Computed values

Compound; Symmetry; Functional; Atomic volume [Å3/atom]; measured
In2Al4As5Sb; #156; PET-OMat-S (machine-learned potential); 26.6; -
Heusler Co2FeIn; #225; DFT-PBEsol; 12.7; volume = 11.67 Å³/atom (diffraction)
tetragonal WO3; #129; AM05; 14.0; volume = 13.83 Å³/atom (diffraction)
Sn2Te3; #166; r²SCAN+rVV10; 31.9; -